Compound; Symmetry; Method; Result; expt.
CaGa2TiO6; R3; AM05; effective mass of electrons 2.89 mₑ; -
Mg2Sr; I41/amd; DFT (r2SCAN); volume 31 Å³/atom; Mg2Sr (P63/mmc): volume 31.40 Å³/atom (diffraction)